{"formula": "InGaAlSb3", "sg": "P3m1", "case": "+0.75% uniaxial strain along [1-100]", "xc": "DFT-PBE", "cell volume per atom [Å3/atom]": 32.3}
{"formula": "1T'-TaTe2", "sg": "C2/m", "xc": "optB88-vdW", "cell volume per atom [Å3/atom]": 28.2, "lab value": "volume = 26.32 Å³/atom (diffraction)"}
{"formula": "rubidium potassium cobalt oxide Rb2K2Co3O6", "sg": "C2/m", "xc": "PBE+U", "cell volume per atom [Å3/atom]": 18.2}
{"formula": "HfWO5", "sg": "Pmn21", "case": "-1% biaxial strain in the (010) plane", "xc": "DFT (LDA)", "cell volume per atom [Å3/atom]": 13.6}
{"formula": "strontium calcium fluoride SrCaF4", "sg": "P4/nmm", "xc": "vdW-DF-cx", "cell volume per atom [Å3/atom]": 14.9}
{"formula": "rock-salt VN", "sg": "Fm-3m", "xc": "DFT-r2SCAN", "cell volume per atom [Å3/atom]": 8.7, "lab value": "volume = 8.77 Å³/atom (diffraction)"}
{"formula": "titanium tin oxide Ti2Sn3O10", "sg": "P-42_1m", "xc": "MACE-MPA-0 (machine-learned potential)", "cell volume per atom [Å3/atom]": 11.8}
{"formula": "sodium nickel oxide Na2NiO2", "sg": "Immm", "xc": "SevenNet-l3i5 (machine-learned potential)", "cell volume per atom [Å3/atom]": 12.8, "lab value": "Na2NiO2 (Cmc21): volume = 11.84 Å³/atom (diffraction)"}
{"formula": "Cd4SnS3Te2", "sg": "I4mm", "xc": "SevenNet-0 (machine-learned potential)", "remark": "doubtful: it relaxed to a cell whose proportions differ from the given one's by over 8%", "cell volume per atom [Å3/atom]": 25.8}
{"formula": "Ni2MnGa intermetallic", "sg": "I4/mmm", "case": "+3% uniaxial deformation along [100]", "xc": "MACE-MPA-0 (machine-learned potential)", "cell volume per atom [Å3/atom]": 12.3}
{"formula": "GeSi7", "sg": "P-43m", "xc": "DFT-PBE", "cell volume per atom [Å3/atom]": 20.8}
{"formula": "bct Si", "sg": "I4/mmm", "xc": "SevenNet-0 (machine-learned potential)", "cell volume per atom [Å3/atom]": 21.3, "lab value": "Si (Fd-3m): volume = 20.02 Å³/atom (298 K, diffraction)"}